Simulation summary

| formula | space group | case | method | remark | result | observed |
|---|---|---|---|---|---|---|
| CaH₂O₂ | P-3m1 | +1.5% biaxial strain in the (0001) plane | PBEsol+D3(BJ) | - | electron effective mass 0.47 m₀ | - |
| KCu₄Se₃ | P4/mmm | - | PW91 | - | calculated bandgap energy 0.00 eV | band gap = 0 eV (metallic, no gap) |
| BaPbGe₂O₆ | P4/mmm | - | MACE-MPA-0 (machine-learned potential) | - | polycrystalline shear modulus in the Voigt-Reuss-Hill approximation 89.34 GPa; isotropic Young's modulus in the Voigt–Reuss–Hill (VRH) scheme 226.3 GPa; single-crystal elastic constant C11 317.1 GPa; single-crystal elastic constant C12 44.82 GPa; single-crystal elastic constant C13 125.3 GPa; single-crystal elastic constant C33 228.6 GPa | - |
| MgZnAl4O8 | F-43m | at 20 GPa | DFT (LDA) | doubtful | orientationally averaged effective hole mass (harmonic average) 1.113 m₀ | - |
| Mg2CdZn2Te5 | Imm2 | +1.5% biaxial strain in the (010) plane | DFT-r2SCAN | - | atomic volume 32.5 Å3/atom | - |
| monoclinic BaBiO3 | C2/m | - | DFT-r2SCAN | - | minimum distance from O to its nearest neighbors 2.132 Å; largest O–ligand distance in the first coordination shell 2.305 Å | - |
| InGaAlN₃ | P3m1 | - | PET-OMAD-S (machine-learned potential) | - | atomic volume 12.4 Å3/atom | - |
| H₂NiO₂ | P-3m1 | -0.75% biaxial strain in the (0001) plane | rev-vdW-DF2 | - | lowest zone-center optical phonon frequency (negative if imaginary) 316.8 1/cm | - |
| Cd3RhCrO6 | R-3c | - | PBE+U | - | a 9.890 Å; lattice parameter c 10.61 Å | - |
| CrSe₂ | P-3m1 | +2% uniaxial strain along [11-20] | DFT (LDA) | - | density of states within about 0.2 eV of the Fermi energy 0.634 states/eV per atom; mean magnitude of the group velocity on the Fermi surface 3.521 10⁵ m/s; near-EF spin polarization 67.54 %; highest spin moment of any atom 2.698 μ_B | - |
| Sc₂InHf₂N₅ | R-3m | - | DFT-PBE | - | enthalpy of formation -1.48 eV per atom | - |
| Ge2CdZnO4 | Cm | - | MACE-MPA-0 (machine-learned potential) | - | polycrystalline shear modulus in the Voigt-Reuss-Hill approximation 9.59 GPa; isotropic Young's modulus in the Voigt–Reuss–Hill (VRH) scheme 24.63 GPa; Poisson's ratio νH in the Hill approximation 0.285; longitudinal wave speed cL in a polycrystal 2.523 km s⁻¹; shear sound speed (polycrystalline) 1.384 km s⁻¹; Debye temperature (elastic) 182.1 K | - |